{"formula": "NaMnO2", "sg": "P2/c", "case": "-0.8% biaxial strain in the (010) plane", "expt.": "unstrained NaMnO2 (C2/m): volume = 10.70 Å³/atom (diffraction)", "xc": "PBEsol", "mean atomic volume [A^3/atom]": 10.5}
{"formula": "cerium hexaboride", "sg": "Pm-3m", "expt.": "volume = 10.14 Å³/atom (298 K, diffraction)", "xc": "PBEsol", "mean atomic volume [A^3/atom]": 9.8}
{"formula": "4H diamond (carbon)", "sg": "P6_3/mmc", "case": "-0.8% axial strain in the [0001] direction", "expt.": "unstrained C (Fd-3m): volume = 5.67 Å³/atom (293 K, diffraction)", "xc": "PBEsol", "mean atomic volume [A^3/atom]": 5.6}
{"formula": "bct tin", "sg": "I4/mmm", "expt.": "volume = 29.51 Å³/atom (diffraction)", "xc": "r²SCAN", "mean atomic volume [A^3/atom]": 27.2}
{"formula": "Mo2SSe2Te", "sg": "P3m1", "case": "at 8 GPa", "xc": "PBE+D3(BJ)", "mean atomic volume [A^3/atom]": 18.1}
{"formula": "Os4Cd3Si3", "sg": "C2/m", "xc": "LDA", "mean atomic volume [A^3/atom]": 14.6}
{"formula": "SrAl2ZrO6", "sg": "Imm2", "xc": "rigid-ion Morse (force field)", "mean atomic volume [A^3/atom]": 10.5}
{"formula": "InAlSb2", "sg": "R3m", "xc": "LDA", "mean atomic volume [A^3/atom]": 31.1}
{"formula": "LiLaMo2O8", "sg": "I-4", "xc": "PBE", "mean atomic volume [A^3/atom]": 13.7}
{"formula": "Ti3VO8", "sg": "C222", "case": "-1% axial strain in the [100] direction", "xc": "PBEsol", "mean atomic volume [A^3/atom]": 11.2}
{"formula": "PtNiGe", "sg": "P63/mmc", "xc": "PBEsol", "mean atomic volume [A^3/atom]": 13.2}
{"formula": "hexagonal zinc selenide", "case": "+2.4% (10-10) biaxial strain", "expt.": "unstrained ZnSe (P63mc): volume = 22.39 Å³/atom (diffraction)", "xc": "PBEsol+D3", "mean atomic volume [A^3/atom]": 22.8}